With B1WC, we obtain for Cu2SrO2 in I41/amd, No. 141 (+2% strain along [001], no Poisson relaxation) a computed Eg (direct) of 3.113 eV. As measured, Cu2SrO2 (I41/amd) has an optical gap of 3.34 eV (at an unstated temperature, by spectroscopic ellipsometry, on a polycrystal).
Calculations on Sn2PtS3Se3 in P3m1, No. 156 with DD-r²SCANH yield a computed Eg (direct) of 2.018 eV.
With PBEsol0, we obtain for Sn3Ti2S4Se6 in P3m1, No. 156 (keeping the Hf2Sn3S4Se6 lattice) a computed Eg (direct) of 1.120 eV.
With DFT-r2SCAN, we obtain for CdInGaSe2Te2 in C2 (at 3 GPa) a computed Eg (direct) of 1.539 eV.